Computed values

DFT-PBEsol run on cubic MgIr2O4 (space group #227) finished: a-axis lattice constant = 8.659 Å
DFT-PBE run on PbSnTe2 (space group P4/mmm) finished: a-axis lattice constant = 4.587 Å, unit-cell parameter c = 6.507 Å, mass density = 7.047 g/cm3, mean nearest-neighbour distance = 3.244 Å, minimum distance between any two atoms = 3.244 Å
DFT-PBEsol run on rhombohedral Hf3ZrCN3 (space group #160), B_C center, 1/4 substitution finished: a-axis lattice constant = 3.221 Å, unit-cell parameter c = 31.52 Å, ⟨d⟩ from the doped site to its 6 NNs = 2.289 Å, relative variation of the volume per atom = 0.727 %
DFT-PBEsol run on monoclinic AgCu3Cl2Br2 (space group #6), Te_Br center (next to 4 Cu), doped with 12.5% tellurium finished: a-axis lattice constant = 6.544 Å, b-axis length = 3.894 Å, unit-cell parameter c = 6.882 Å, ⟨d⟩ from the doped site to its 4 NNs = 2.450 Å, relative variation of the volume per atom = 0.990 %
PBE+D3(BJ) run on trigonal NbWS2Te2 (space group #156) finished: a-axis lattice constant = 3.392 Å, unit-cell parameter c = 12.88 Å
DFT-PBE run on TaMoN2, (10-10) film, ca. 8 Å thick finished: a-axis lattice constant = 2.892 Å, b-axis length = 5.783 Å, mean nearest-neighbour distance = 2.136 Å, distance between the outermost atomic planes = 6.284 Å
DFT-PBEsol run on hessite (silver telluride) finished: a-axis lattice constant = 7.831 Å, b-axis length = 4.405 Å, unit-cell parameter c = 8.985 Å, mass density = 8.710 g/cm3, mean nearest-neighbour distance = 2.823 Å, lattice parameter β (conventional cell) = 122.4 degrees [expt.: a = 8.162, b = 4.467, c = 8.973 Å (monoclinic beta phase, P21/c setting, on the paper's own axes), density 8.4 g/cm³ (hessite)]
DFT (LDA) run on trigonal ScCu2InO4 (space group #164), N_O center (site 2 of 2), doped with 6.25% nitrogen finished: a-axis lattice constant = 3.223 Å, unit-cell parameter c = 11.35 Å, mean dopant–nearest-neighbour distance = 1.767 Å, relative variation of the volume per atom = 0.146 %